Computed values

antiperovskite Fe3RhN, -0.5% biaxial strain in the (001) plane
functional: LDA (VWN)
net moment: 1.6 μB/atom
expt.: unstrained Fe3RhN (Pm-3m): saturation moment per atom 1.66 μB (powder, saturation magnetisation)

monoclinic Co3 Ge1 Pd1 Si3 (Pm)
functional: MACE-MPA-0 (machine-learned potential)
volume: 13 Å³/atom

rhombohedral Ca1 Se2 Sn1 (R-3m), +2.25% biaxial strain in the (11-20) plane, other dimensions held
functional: SevenNet-l3i5 (machine-learned potential)
energy relative to the unstrained cell: 8.684 meV/atom
mean in-plane stress, positive in tension: 2.113 GPa

monoclinic Co2 Fe1 Pt1 (P2/m), +2.25% shear strain between [010] and [100]
functional: revTPSS
net moment: 1.6 μB/atom

rhombohedral ordered InAs0.5Sb0.5 (R-3m), +2% biaxial strain in the (10-10) plane
functional: GGA-PBE
density of states within about 0.2 eV of the Fermi level: 0.545 states/eV per atom
energy relative to the unstrained cell: 4.771 meV/atom
mean in-plane stress, positive in tension: 1.374 GPa

tetragonal Bi1 Li1 O2 (P4mm)
functional: PBE+D3(BJ)
volume: 14 Å³/atom
expt.: Bi1 Li1 O2 (Ibam): volume 14.51 Å³/atom (diffraction)

HfTiGe2 (P21/m)
functional: GGA-PBEsol
density: 9.201 g/cm³
mean distance to the nearest neighbour: 2.611 Å
lattice constant a: 5.202 Å
lattice constant b: 3.803 Å
lattice constant c: 6.780 Å
β of the conventional cell: 90.44 °

rhombohedral C1 Hf1 Si1 Ti1 (R3m), at 6 GPa
functional: r²SCAN
lattice constant a: 3.142 Å
lattice constant c: 19.41 Å
density: 7.998 g/cm³
mean distance to the nearest neighbour: 2.291 Å
mean distance from the Hf site to its 3 nearest neighbours: 2.227 Å

GaAlPAs (R3m)
functional: PET-OMAD-S (machine-learned potential)
volume: 22 Å³/atom

CuBi (P63/mmc), +1.2% uniaxial strain along [1-100]
functional: PET-MAD-S 1.6 (machine-learned potential)
volume: 21 Å³/atom

S1 Se1 Sn1, ultrathin sheet
functional: SCAN
remark: doubtful
electron affinity: 5.1 eV

monoclinic Co1 Ni2 Ru1 Si8 (P2/m), at 7.5 GPa
functional: GGA-PBE
lattice constant a: 6.655 Å
lattice constant b: 3.771 Å
lattice constant c: 6.663 Å
density: 5.317 g/cm³
mean distance to the nearest neighbour: 2.304 Å
shortest distance from Co to its first shell of neighbours: 2.265 Å

Y2AlN3 (P-3m1), at 8 GPa
functional: r²SCAN
hole mass (harmonic mean over directions): 0.433 m_e

CsCl-type CaPd (Pm-3m)
functional: GGA-PBEsol
volume: 21 Å³/atom

InS, sheet, +1.5% uniaxial strain in its plane, at right angles to a shortest lattice vector, other dimensions held
functional: GGA-PBE
lowest optical phonon at the zone centre (negative if imaginary): 42.25 cm⁻¹

NaTl3 (Pm-3m)
functional: GGA-PBEsol
density: 9.763 g/cm³
mean distance to the nearest neighbour: 3.369 Å
lattice constant a: 4.765 Å
mean distance from the Tl site to its 12 nearest neighbours: 3.369 Å

Ge3Si7 (R3m)
functional: GGA-PBEsol
mean electron mass: 0.26 m_e

orthorhombic Ca1 O6 Sr1 Zr2 (Amm2)
functional: GGA-PBE
remark: doubtful
hole mass (harmonic mean over directions): 1.721 m_e

fct iron platinum, +1% biaxial strain in the (001) plane
functional: MEAM (force field)
volume: 13 Å³/atom
expt.: unstrained FePt (P4/mmm): volume 13.70 Å³/atom (diffraction)

NiRu (R-3m), +2.4% biaxial strain in the (0001) plane
functional: GGA-PBE
volume: 13 Å³/atom

orthorhombic Al1 B1 Ga1 P3 (C222_1)
functional: MACE-MPA-0 (machine-learned potential)
shear modulus (Hill average): 44.29 GPa
Young's modulus (Hill average): 113.8 GPa
Poisson's ratio (Hill average): 0.285
Vickers hardness (empirical estimate): 6.688 GPa
longitudinal speed of sound in a polycrystal: 6.806 km/s
transverse speed of sound in a polycrystal: 3.731 km/s

rhombohedral ordered Mg0.5Zn0.5Te (R3m)
functional: GGA-PBEsol
energy of formation: -0.6 eV/atom

rhombohedral Pd1 Pt1 (R-3m), on the lattice of CoPd
functional: GGA-PBE
mean distance to the nearest neighbour: 2.621 Å
mean distance from the Pt site to its 12 nearest neighbours: 2.671 Å

hexagonal Cr1 Mo1 S4 (P-6m2)
functional: SevenNet-0+D3(BJ) (machine-learned potential)
lowest optical phonon at the zone centre (negative if imaginary): 34.86 cm⁻¹

La2NiSiO6 (P4/mmm)
functional: GGA-PBEsol
density: 7.107 g/cm³
mean distance to the nearest neighbour: 1.969 Å
lattice constant a: 3.737 Å
lattice constant c: 7.707 Å
mean distance from the Si site to its 6 nearest neighbours: 1.817 Å

orthorhombic barium disilicide (Pnma)
functional: GGA-PBEsol
volume: 28 Å³/atom
expt.: volume 29.03 Å³/atom (diffraction)

HfSnS4 (P-3m1), +1.2% biaxial strain in the (0001) plane
functional: LDA
energy relative to the unstrained cell: 2.935 meV/atom
mean in-plane stress, positive in tension: 1.965 GPa

rock-salt scandium mononitride (Fm-3m), +2.4% biaxial strain in the (001) plane
functional: PET-OMat-S+D3(BJ) (machine-learned potential)
volume: 12 Å³/atom
expt.: unstrained ScN (Fm-3m): volume 11.39 Å³/atom (diffraction)

NaBaHfBiO6 (F-43m), -1.5% uniaxial strain along [110]
functional: r²SCAN
remark: doubtful
hole mass (harmonic mean over directions): 1.472 m_e

monoclinic Mo4 Si8 Ti3 Zr1 (C2), -0.75% uniaxial strain along [100]
functional: GGA-PBEsol
volume: 15 Å³/atom

Sc5InN6 (P2/m)
functional: PET-MAD-S 1.6 (machine-learned potential)
shear modulus (Hill average): 145.4 GPa
Young's modulus (Hill average): 348.3 GPa

tetragonal tungsten disilicide (I4/mmm)
functional: GGA-PBEsol
transverse speed of sound in a polycrystal: 4.482 km/s
elastic Debye temperature: 618.0 K
expt.: Debye temperature 715 K